DFT results

When BAlN2 (P-4m2, tetragonal) is calculated with DFT-PBEsol (remark: without LO-TO splitting), the highest zone-center phonon is 938 cm⁻¹.
When TaW2Mo (F-43m, cubic) is calculated with DFT-PBEsol (remark: without LO-TO splitting), the highest zone-center phonon is 231 cm⁻¹.
When fluorite CeO2 (+1.5% biaxial strain in the (001) plane) is calculated with DFT-PBEsol (remark: without LO-TO splitting), the highest zone-center phonon is 444 cm⁻¹. Experimentally, unstrained CeO2 (cubic fluorite, Fm-3m) has a highest zone-centre phonon of 464 cm⁻¹ (ceramic, 300 K, Raman scattering).
We ran DFT-PBE on ScInN2 (P3m1, trigonal) (remark: without LO-TO splitting) and found that its highest zone-center phonon is 549 cm⁻¹.
We ran PET-OMAD-S (machine-learned potential) on chalcopyrite CdGeAs2 (remark: without LO-TO splitting) and found that its highest zone-center phonon is 256 cm⁻¹. Measurements on CdGeAs2 (I-42d) find a highest zone-centre phonon of 273.7 cm⁻¹ (room-temperature micro-Raman).
When TiRu3Al2 (P-3m1, trigonal) is calculated with DFT-r2SCAN (remark: without LO-TO splitting), the highest zone-center phonon is 349 cm⁻¹.
We ran PET-OMAD-S (machine-learned potential) on cubic BAs (F-43m, cubic) (at 12 GPa) (remark: without LO-TO splitting) and found that its highest zone-center phonon is 745 cm⁻¹. Experimentally, BAs (zinc blende, F-43m) at ambient pressure has a highest zone-centre phonon of 698 cm⁻¹ (single crystal, 294 K, Raman spectroscopy).
We ran MACE-MPA-0 (machine-learned potential) on ZrMoN2 (P-6m2, hexagonal) (remark: doubtful: it relaxed to a cell whose proportions differ from the given one's by over 8%; without LO-TO splitting) and found that its highest zone-center phonon is 461 cm⁻¹.
When MgZnO2 (R-3m, rhombohedral) is calculated with DFT-PBEsol (remark: without LO-TO splitting), the highest zone-center phonon is 535 cm⁻¹.
When AlB2-type ZrB2 (at 10 GPa) is calculated with DFT (LDA) (remark: without LO-TO splitting), the highest zone-center phonon is 839 cm⁻¹.
When hieratite (K2SiF6) is calculated with DFT-PBEsol (remark: without LO-TO splitting), the highest zone-center phonon is 723 cm⁻¹. As measured, it has a highest zone-centre phonon of 722 cm⁻¹ (cubic, powder, infrared and INS).
When zinc blende ZnSe (F-43m, cubic) (-2% biaxial strain in the (111) plane) is calculated with Stillinger-Weber (force field) (remark: without LO-TO splitting), the highest zone-center phonon is 346 cm⁻¹. In experiments on unstrained ZnSe (zincblende, F-43m), the highest zone-centre phonon is 207 cm⁻¹ (Raman scattering).